First-principles data

cubic Co$_3$O$_4$ by PBE (remark: not the ground state) -> computed bandgap 0.35 eV
tetragonal KLaTi$_2$O$_6$ (space group P4/mmm), -2.4% (001) biaxial strain by PBE -> computed bandgap 1.96 eV
hexagonal LuGaO$_3$ (space group P6$_3$/mmc), -0.5% (0001) biaxial strain by PBEsol+D3(BJ) -> computed bandgap 2.34 eV
vacancy-ordered double perovskite Rb2TeBr6 (space group Fm-3m) by PBEsol -> computed bandgap 1.69 eV; vs measured: optical gap = 2.07 eV (powder, UV-visible absorption edge)
CuPt-type InGaAs$_2$ by PBE0 (remark: doubtful: the run may have ended in a false, metastable or unconverged electronic or spin state) -> computed bandgap 1.11 eV; vs measured: Ga0.5In0.5As (alloy): band gap = 0.8 eV (polycrystal, 100 K, direct, n = 5e16 to 2.5e18 cm-3, photoconductivity)
trigonal Cd$_4$Zn$_2$S$_5$Te (space group P3m1), at p = 1 GPa by PBE0+D4 -> computed bandgap 1.80 eV
orthorhombic SnSiO$_4$ (space group Cmmm) by HSEsol -> computed bandgap 3.53 eV
cubic SrTiO$_3$ (space group Pm$\bar{3}$m), ε_[110] = -1.2%, uniaxial by GW (G₀W₀@LDA) -> computed bandgap 3.36 eV; vs measured: unstrained SrTiO3 (perovskite, Pm-3m): band gap = 3.25 eV (ellipsometry)